Simulation summary

Within r²SCAN, Ca$_{3}$Rh$_{4}$Si$_{4}$ (I-43m, No. 217) is found to have a mass per unit volume of 5.27 g/cc, an energy above the convex hull of competing phases of 6 meV per atom, a crystal binding energy relative to isolated atoms of 5.20 eV/atom and a density of states at the Fermi level of 0.36 per eV per atom.
Within r²SCAN+rVV10, neon (Ne) (Fm-3m, No. 225) is found to have a calculated E$_{g}$ of 13.26 eV. Measurements on Ne (Fm-3m) find a band gap of 21.58 eV (at an unstated temperature, by optical transmission, on a film).
Ca2PdBe3 (R-3m) was studied in r²SCAN, where its net magnetization equals 0.00 μB per atom.
Within r²SCAN, Co$_{2}$Mn$_{3}$TiO$_{8}$ (C2/m, No. 12) is found to have a cell volume per atom of 10.8 Å³/atom.
Within HSE, Mg2P2Se6 (R-3) is found to have a calculated minimum direct band gap of 3.01 eV.
Within r²SCAN+U, CuCoP$_{2}$O$_{7}$ (P1, No. 1) is found to have a cell volume per atom of 11.0 Å³/atom. In experiments on CuCoP2O7 (P1), the volume is 10.79 Å³/atom (293 K, diffraction).
KPbSb (P63/mmc) was studied in HSE, where its calculated E$_{g}$ equals 0.34 eV.
Within r²SCAN+rVV10, NaSc2InS4 (R-3m) is found to have an E$_{form}$ of -1.77 eV/atom.
Within GGA-PBE, CrVO$_{3}$ (R3c, No. 161) is found to have a mass per unit volume of 5.12 g/cc, an energy above the convex hull of competing phases of 11 meV per atom, a crystal binding energy relative to isolated atoms of 5.89 eV/atom and a density of states at the Fermi level of 0.43 per eV per atom.
Within the Bethe-Salpeter equation (on r²SCAN's bands), vacancy-ordered double perovskite cesium hexabromotitanate is found to have a S$_{1}$ exciton binding energy (BSE) of 1.447 eV, an E(first bright exciton) − E(S$_{1}$) of 403 meV, a first bright exciton's total oscillator strength of 0.78 per nm³, an oscillator strength of the first bright exciton along its strongest polarization direction of 0.8 per nm³ and an E(S$_{1}$) − E(T$_{1}$) of 155.5 meV.
NbNi$_{6}$Al (P4/mmm, No. 123) was studied in the RPA on formation and cohesion (on PBEsol's orbitals), where its formation energy from exact exchange plus RPA correlation (EXX+RPA) equals -0.35 eV/atom.
Within r²SCAN, against HSE06's band edges, O vacancy in SrBe3O4 (P-62c) is found to have a donor CTL below the CB minimum of 1.59 eV and a deepest defect energy level (above the VBM or below the CBM, whichever is closer) of 2.40 eV.